- RbTbSe2 (R-3m): LDA cell length a 4.132 Å, c-axis lattice parameter 23.206 Å; vs measured: a = 4.22, c = 23.631 Å (153 K, diffraction)
- rock-salt ZrN (Fm-3m): HSEsol heat of formation -1.99 eV atom⁻¹; vs measured: formation enthalpy -87 kcal/mol (298 K)
- KLuW$_{2}$O$_{8}$ (potassium lutetium tungsten oxide) (C2/c, monoclinic): optB88-vdW (remark: without LO-TO splitting) highest Γ-point phonon frequency 909 cm⁻¹
- Na$_{2}$Zn$_{3}$(SeO$_{3}$)$_{4}$ (C2/c, monoclinic), at the r2SCAN geometry: LC-ωPBE theoretical E$_{g}$ (direct) 10.71 eV
- intermetallic GdIn$_{3}$ (Pm$\bar{3}$m, cubic): vdW-DF-cx cell length a 4.597 Å; vs measured: a = 4.606 Å (powder, 297 K, X-ray diffraction)
- RbPb$_{2}$Br$_{5}$ (rubidium lead bromide) (I4/mcm, tetragonal): r²SCAN atomic volume 33.4 A^3/atom; vs measured: volume 32.05 Å³/atom (diffraction)
- Na2B8O13 (P21/c): SCAN cell length a 8.337 Å, unit-cell parameter b 17.717 Å, c-axis lattice parameter 6.474 Å, crystallographic angle β 97.34 degrees
- α-Zn$_{3}$P$_{2}$: r2SCAN-L cell length a 8.062 Å, c-axis lattice parameter 11.348 Å; vs measured: a = 8.113, c = 11.473 Å (tetragonal)
- P$_{2}$Se$_{5}$ (P2$_{1}$/c, monoclinic): r2SCAN+rVV10 theoretical energy band gap 1.34 eV
- CdCl2-type CoCl$_{2}$: r²SCAN cohesion energy 3.46 eV atom⁻¹; vs measured: cohesive energy 3.42 eV per atom (heats of formation)
- AlI$_{3}$ (aluminum iodide) (P2$_{1}$/c, monoclinic): vdW-DF-cx heat of formation -0.61 eV atom⁻¹; vs measured: formation enthalpy -309 kJ/mol (298 K)
- Ca$_{12}$Al$_{14}$O$_{33}$ (calcium aluminum oxide) (I$\bar{4}$, tetragonal), at the r2SCAN geometry: G0W0@HSE06 theoretical energy band gap 4.31 eV; vs measured: Ca12Al14O33 (I-43d): band gap 6.5 eV (undoped insulator, to cage conduction band)
- Ni3Ti-type ZrPd$_{3}$: r2SCAN+rVV10 atomic volume 15.8 A^3/atom; vs measured: volume 15.74 Å³/atom (diffraction)
- V$_{6}$O$_{13}$ (vanadium oxide) (C2/m, monoclinic): r2SCANh net magnetic moment μ 0.21 Bohr magnetons per atom
- zircon-type NdVO$_{4}$: rVV10 (remark: without LO-TO splitting) highest Γ-point phonon frequency 859 cm⁻¹; vs measured: highest zone-centre phonon 871.1 cm⁻¹ (Raman)
- rock salt YbS (Fm$\bar{3}$m, cubic): LDA atomic volume 19.6 A^3/atom; vs measured: volume 22.87 Å³/atom (diffraction)
- tetragonal Heusler Rh$_{2}$FeSn: GGA-PBE net magnetic moment μ 0.98 Bohr magnetons per atom; vs measured: saturation moment per atom 0.76 μB (tetragonally distorted Heusler, from low-field study)
- Nd$_{10}$OSe$_{14}$ (I4$_{1}$/acd, tetragonal): r2SCANh atomic volume 25.6 A^3/atom; vs measured: volume 25.10 Å³/atom (293 K, diffraction)
- Ti3SiC2 (P63/mmc): optB88-vdW bulk elastic modulus 184 GPa; vs measured: bulk modulus 190 GPa
- ThOTe (P4/nmm, tetragonal): revTPSS heat of formation -2.70 eV atom⁻¹
- Ba$_{4}$Cu$_{3}$Ge$_{20}$ clathrate: B3LYP (remark: perhaps far from converged in the k-mesh) Debye temperature T$_{D}$ 224 K; vs measured: Debye temperature 258 K (clathrate, single crystal, single-crystal X-ray diffraction)
- intermetallic CeSn$_{3}$ (Pm$\bar{3}$m, cubic): BLYP spin magnetic moment of Ce 0.91 Bohr magnetons
- fluorite-type LaH$_{2}$: PBE0 atomic volume 15.1 A^3/atom; vs measured: volume 15.00 Å³/atom (diffraction)
- chalcopyrite ZnSnAs$_{2}$ (I$\bar{4}$2d, tetragonal), structure from r2SCAN with the rVV10 vdW correction: evGW0 theoretical E$_{g}$ (direct) 0.74 eV; vs measured: band gap 0.59 eV (single crystal)